LiNbO3-type LiTaO3, (11-20) facet, slab thickness = 5.2 Å by HSE06@PBE → theoretical smallest valence-to-conduction band gap at the same k-point 5.611 eV; vs experiment: bulk LiTaO3 (R3c): smallest direct gap 4.9 eV (298 K)
HfSiSe (P4/nmm), neutral V_Se center, relative to the pure elements, supercell of 24 atoms by optB88-vdW (remark: doubtful: it includes the strain energy of another functional's geometry) → defect formation enthalpy ΔHf 3.90 eV
NaCl-type LuN, (110) facet, slab thickness = 10.1 Å by RPBE → surface energy γ 2.36 J m-2
alpha-GeSe, freestanding sheet, layer count 1 by rev-vdW-DF2 → electron affinity (EA) 3.54 eV; vs experiment: GeSe (Pnma): electron affinity 4.27 eV (ionisation energy less the band gap)
YSc3InN5 (R3m), O substituting for N (site 4 of 5), 1 in 15 by SCAN (remark: doubtful: it includes the strain energy of another functional's geometry) → substitution energy E_sub -2.93 eV
ZrTiO4 (C2/m), (100) surface, 10.1 Å film by DFT (PBEsol) → ionization potential (IP) 6.03 eV
WS3 (P4/ncc), neutral S_W center, 32-atom simulation cell by WC (remark: doubtful) → total spin moment ms of the cell 0.185 μ_B, maximum spin magnetic moment on a single atom 0.083 μ_B
LiAg3 (I4/mmm) by TPSS → density of states within about 0.4 eV of the Fermi energy 0.278 states/eV per atom
TiGeO4 (Cmmm), N_O center (next to 2 Ge and 1 Ti), 25% N doping by DFT (r2SCAN) (remark: doubtful) → maximum spin magnetic moment on a single atom 0.613 μ_B
Ge3Si11 (R3m), neutral Ge vacancy (next to 3 Ge and 1 Si), 42-atom cell by DFT (PBEsol) (remark: doubtful) → total spin moment ms of the cell 0.210 μ_B, maximum spin magnetic moment on a single atom 0.019 μ_B
IrSbTe (Pca21), (100) facet, slab thickness = 6.4 Å by DFT (PBE) → ionization potential (IP) 4.81 eV
GaAl2P3 (P3m1), (11-20) facet, slab thickness = 3.8 Å by DFT-LDA → electron affinity (EA) 4.03 eV
zinc-blende CdTe (F-43m) by DFT (r2SCAN) → cell volume per atom 35.2 A^3/atom; vs experiment: volume 34.01 Å³/atom (diffraction)
β-BiAsO4 by DFT (PBE) → cell volume per atom 13.2 A^3/atom; vs experiment: volume 12.58 Å³/atom (diffraction)
L12 ScIn3, (111) facet, slab thickness = 7.7 Å by DFT (PBEsol) → average distance from each atom to its closest neighbor 3.089 angstrom, height difference between the highest and lowest nuclei in the film 5.461 angstrom, separation of the closest pair of atoms 3.021 angstrom
Zr2NbCN2 (Imm2), (010) surface, 9.0 Å film by DFT (r2SCAN) (remark: doubtful) → density of states within about 0.2 eV of the Fermi energy 0.345 states/eV per atom
Ga2NAs (P3m1), (11-20) facet, slab thickness = 7.3 Å by DFT (PBE) → average distance from each atom to its closest neighbor 2.054 angstrom, height difference between the highest and lowest nuclei in the film 6.713 angstrom, separation of the closest pair of atoms 1.883 angstrom
CoNi4Si10 (Immm), Zn_Ni center (site 2 of 2), sublattice concentration 1/8 by AM05 → density of states within about 0.4 eV of the Fermi energy 0.284 states/eV per atom
Fe2InSb (P21), (100) facet, slab thickness = 10.0 Å by DFT (PBE) (remark: doubtful: it includes the strain energy of another functional's geometry) → surface energy γ 0.17 J m-2
ordered MoS0.5Se1.5 (C2/m), freestanding sheet, layer count 1 by PBE0@PBE → theoretical bandgap 2.82 eV
ordered Al0.75In0.25 (Pm-3m) by rSCAN → density of states within about 0.4 eV of the Fermi energy 0.405 states/eV per atom, mixing enthalpy (reference states: Al and In, both in space group Fm-3m) 172.5 meV atom⁻¹
purple plague (AuAl2) (Fm-3m), neutral V_Au center, 24-atom simulation cell by DFT (PBEsol) → density of states within about 0.4 eV of the Fermi energy 0.309 states/eV per atom
HfNbAlC (P-3m1), (10-10) facet, slab thickness = 8.3 Å by PET-OMAD-S (machine-learned potential) → surface energy γ 2.53 J m-2
InGaAlP3 (Cm), (010) facet, slab thickness = 4.0 Å by HSE06@PBE → theoretical smallest valence-to-conduction band gap at the same k-point 2.881 eV
Fe4Co (R-3m), Mn_Co center, 25% Mn doping by MS2 → density of states within about 0.4 eV of the Fermi energy 0.592 states/eV per atom, spin polarization near the Fermi level -3.06 %, total spin moment ms of the cell 44.24 μ_B, maximum spin magnetic moment on a single atom 2.631 μ_B
Bi2ScSbSe2Te4 (Pm), freestanding sheet, 2L by hybrid DFT (HSE06) → theoretical smallest valence-to-conduction band gap at the same k-point 1.432 eV
Mg2Ir5CoB2 (P4/mbm) by r²SCAN+rVV10 → magnetic moment per atom 0.29 μB/atom
2H-WSe2 (P63/mmc), under +4.5% of biaxial strain in the (0001) plane by hybrid DFT (HSE06) → theoretical largest gap near EF 1.037 eV, theoretical occupied-unoccupied gap 1.037 eV; vs experiment: unstrained WSe2 (layer-type, P63/mmc): band gap 1.2 eV
HfTiO4 (P21212), (010) surface, 5.1 Å film by DFT (PBE) → ionization potential (IP) 6.72 eV
ordered InAs0.75Sb0.25 (P3m1), (11-20) facet, slab thickness = 8.9 Å by DFT (PBE) → average distance from each atom to its closest neighbor 2.675 angstrom, height difference between the highest and lowest nuclei in the film 7.729 angstrom, separation of the closest pair of atoms 2.626 angstrom
InS, freestanding sheet by HSE06@PBE → electron affinity (EA) 3.43 eV
Ca2PtZn (Amm2), (010) surface, 6.3 Å film by DFT (PBE) → average distance from each atom to its closest neighbor 2.756 angstrom, height difference between the highest and lowest nuclei in the film 4.857 angstrom, separation of the closest pair of atoms 2.540 angstrom